Cu2PdSn4 in R-3m, rhombohedral
functional: DFT (r2SCAN)
remark: metallic, and in good metals electrons carry most of the heat
Pugh's ratio B/G: 2.74
P-wave velocity VP: 3.96 km/s
transverse sound velocity: 1.96 km/s
mean sound velocity vm: 2.20 km/s
characteristic Debye temperature Θ: 240 K
minimum phonon thermal conductivity: 0.59 W/m-K

CaEuK2Sb2 in P-4m2, tetragonal
functional: r2SCAN+rVV10 shifted to the HSE06 gap
ordinary refractive index at 589 nm: 2.63
refractive index along the c axis at 589 nm: 2.48

InWO4 in P21/c
functional: r2SCAN+U
hole effective mass along [010]: 1.7 m₀
hole effective mass at 10° from the normal to the ab plane: 2.9 m₀
hole mass 10° off the a-axis: 4.8 m₀

Sr4CaO5 in I4/m
functional: DFT (r2SCAN)
electric field gradient Vzz at Sr: 2.65 ×10²¹ V/m²
strontium electric field gradient (EFG) asymmetry parameter: 0.47
Sr quadrupolar coupling magnitude: 19.5 MHz
frequency of the uppermost Sr NQR line: 3.19 MHz
electric field gradient Vzz at Ca: 1.78 ×10²¹ V/m²
calcium electric field gradient (EFG) asymmetry parameter: 0.00

Ba2Ga3Sn4Zn in P-4m2, tetragonal
functional: DFT (r2SCAN)
Ba 5p orbital occupancy per atom: 6.0
occupied Ba 5p band center relative to the Fermi level: -14.36 eV
Zn 3d orbital occupancy per atom: 10
occupied Zn 3d band center relative to the Fermi level: -7.62 eV
Ga 4s orbital occupancy per atom: 1.3
occupied Ga 4s band center relative to the Fermi level: -6.62 eV

lanthanum orthovanadate in P2_1/c, monoclinic
functional: DFT (r2SCAN)
bulk elastic modulus: 105 GPa
experimental value: bulk modulus 99 GPa (equation of state)

CoFe in Cmmm, orthorhombic
functional: DFT (r2SCAN)
spontaneous magnetization: 2.41 T
spin polarization at EF: -47 %
experimental value: CoFe (phase not stated): saturation magnetisation 2.45 T (Permendur, nominal 50% Co)

Cl4CuKRb in P2_1/m, monoclinic
functional: r2SCAN+rVV10 shifted to the HSE06 gap
principal index of refraction at λ = 589 nm with vibration direction 51° from c: 1.73
refractive index for 589 nm light polarised at an angle of 31° to the a-axis: 1.74
b-axis refractive index at 589 nm: 2.03

AuIrS2 in P6_3/mmc, hexagonal
functional: hybrid DFT (HSE06)
calculated band gap: 2.07 eV

TlAgHfSe2S in P21/m
functional: r2SCAN+rVV10
energy above the convex hull: 0.0 meV per atom
crystal binding energy relative to isolated atoms: 4.45 eV/atom
ρ: 7.84 g cm⁻³
SOC-corrected formation energy: -0.977 eV/atom

Ir2RuZr in P4/mmm, tetragonal
functional: DFT (r2SCAN)
unscreened Drude ħω_p: 6.78 eV
lowest plasmon energy ħω_pl: 13.25 eV
Q_LSP (−ε′/ε″) at 633 nm: 0.28
fraction of incident sunlight absorbed by an opaque specimen: 34 %
luminous transmittance T_lum for a 10 nm thin film: 22 %
spectral width of the indefinite-permittivity range: 0.00 eV

BGaPt6Y2 in R-3m, rhombohedral
functional: DFT (r2SCAN)
resistivity–mean free path product along the worst axis: 36.8 ×10⁻¹⁶ Ω m²

C15H16Cl2N2Pd in P-1, triclinic
functional: r2SCAN+rVV10
N 2p orbital occupancy per atom: 3.5
centroid of the occupied N 2p PDOS (E_VBM = 0): -5.49 eV
H 1s orbital occupancy per atom: 0.7
centroid of the occupied H 1s PDOS (E_VBM = 0): -5.82 eV
Pd 4d orbital occupancy per atom: 8.8
centroid of the occupied Pd 4d PDOS (E_VBM = 0): -1.55 eV

Mn3RuZr2 in Cmcm, orthorhombic
functional: DFT (r2SCAN)
total magnetic moment per atom: 0.00 Bohr magnetons per atom

Al2NOY6 in Fm-3m, cubic
functional: DFT (r2SCAN)
Y 4d orbital occupancy per atom: 2.0
occupied Y 4d band center relative to the Fermi level: -2.24 eV
Al 3p orbital occupancy per atom: 2.5
occupied Al 3p band center relative to the Fermi level: -1.90 eV
O 2p orbital occupancy per atom: 4.9
occupied O 2p band center relative to the Fermi level: -6.51 eV

CaSr4Te5 in I4/mmm, tetragonal
functional: r2SCAN+rVV10
mean Bader basin volume V_Bader of Sr: 20.4 Å^3
mean Bader basin volume V_Bader of Ca: 15.8 Å^3
mean Bader basin volume V_Bader of Te: 52.7 Å^3

Co5Si in Pmmn, orthorhombic
functional: DFT (r2SCAN)
shear modulus G: 70.6 GPa
E: 189 GPa
lateral contraction ratio ν: 0.34
ρ: 8.25 g cm⁻³
bulk modulus under hydrostatic loading: 192 GPa
universal anisotropy: 5.9

TcH3C2O2Cl2 in P-1, triclinic
functional: hybrid DFT (HSE06)
maximum magnitude of the atomic-sphere moment μ(Tc): 1.04 μ_B

AlY4Zn3 in Pmmm, orthorhombic
functional: DFT (r2SCAN)
ΔEf: -0.40 eV/atom

Na2LaAcS4 in P2/m
functional: r2SCAN+rVV10
electric field gradient Vzz at La: 4.52 ×10²¹ V/m²
lanthanum electric field gradient (EFG) asymmetry parameter: 0.15
La quadrupolar coupling magnitude: 22.5 MHz
frequency of the uppermost La NQR line: 4.81 MHz
electric field gradient Vzz at Ac: 12.5 ×10²¹ V/m²
actinium electric field gradient (EFG) asymmetry parameter: 0.29

Mg3NpZr2N6 in C2/m
functional: DFT (r2SCAN)
energy above the convex hull: 48 meV per atom
crystal binding energy relative to isolated atoms: 5.61 eV/atom
ρ: 6.62 g cm⁻³
SOC-corrected formation energy: -1.479 eV/atom

BrI2Zr in Ama2, orthorhombic
functional: r2SCAN+rVV10
mean Bader basin volume V_Bader of Zr: 14.8 Å^3
mean Bader basin volume V_Bader of I: 45.8 Å^3
mean Bader basin volume V_Bader of Br: 37.3 Å^3

C2H5Cl3O in Pca2_1, orthorhombic
functional: DFT (r2SCAN)
bandgap (r2SCAN, SOC not included): 4.80 eV

C20H16CoN6O10 in P-1, triclinic
functional: r2SCAN+rVV10
electric field gradient Vzz at Co: -10.8 ×10²¹ V/m²
cobalt electric field gradient (EFG) asymmetry parameter: 0.37
Co quadrupolar coupling magnitude: 110 MHz
frequency of the uppermost Co NQR line: 23.3 MHz